ordered CdSe0.6Te0.4 (space group Imm2, no. 44), (010) plane strained biaxially by +1.6% | DD-r2SCANH+SOC | calculated band-gap energy 1.39 eV; vs lab value: CdSe0.6Te0.4 (hexagonal, P63mc): band gap = 1.55 eV (film, optical absorption)
ScMo5 (space group Cmmm, no. 65) | DFT (PBEsol) | V/N 15.8 Å^3/atom
ZrNiP (space group P6_3/mmc, no. 194) | SCAN | formation energy from the elements -1.27 eV per atom
InSn2Te3 (space group P-3m1, no. 164) | WC | density of states within about 0.2 eV of the Fermi energy 0.403 states/eV per atom
Nb3Te2 (space group I4/mmm, no. 139), (001) plane strained biaxially by +1% | rVV10 (remark: without LO-TO splitting) | highest phonon wavenumber at q = 0 (without LO–TO splitting) 252 cm-1
niobium(II) sulfide (NbS) (space group P-6m2, no. 187) | r2SCAN meta-GGA | density of states within about 0.2 eV of the Fermi energy 0.599 states/eV per atom | avg. Fermi velocity vF 5.776 10⁵ m/s | isotropic shear modulus μ (Hill approximation) 106.5 GPa | Hill Young's modulus EH 269.0 GPa | elastic stiffness c11 299.5 GPa | elastic stiffness c12 115.9 GPa
AuCoP (space group F-43m, no. 216) | rev-vdW-DF2 | formation energy from the elements 0.13 eV per atom
ZnAlSbTe (space group R3m, no. 160), +1% [1-100] uniaxial strain | DFT-LDA | calculated band-gap energy 0.90 eV
W2Ag2CuAl3 (space group P4mm, no. 99) | PET-MAD-S 1.6 (machine-learned potential) | wavenumber of the lowest-lying optical phonon at the Brillouin zone centre (negative if imaginary) 75.27 cm-1
CaAgSeBr (space group R-3m, no. 166) | SevenNet-0+D3(BJ) (machine-learned potential) | V/N 25.7 Å^3/atom
BeZn3At8 (space group C2, no. 5) | r2SCAN+D3(BJ) | formation energy from the elements -0.69 eV per atom
Hf2RuZn (space group P4/mmm, no. 123) | r2SCAN+SOC | V/N 17.3 Å^3/atom
C40 VSi2 (space group P6422) | HISS (remark: without LO-TO splitting) | highest phonon wavenumber at q = 0 (without LO–TO splitting) 471 cm-1
RhCu (space group R-3m, no. 166), at the lattice parameters of PtCu | MS2 | near-EF spin polarization -21.83 % | largest local spin magnetic moment μ_spin 0.329 μB
Sr2Ir3Ag (space group R-3m, no. 166) | r2SCAN meta-GGA | calculated band-gap energy 0.00 eV
gallium orthovanadate (GaVO4) (space group I-4, no. 82) | PET-OMAD-S (machine-learned potential) | bulk modulus 10 GPa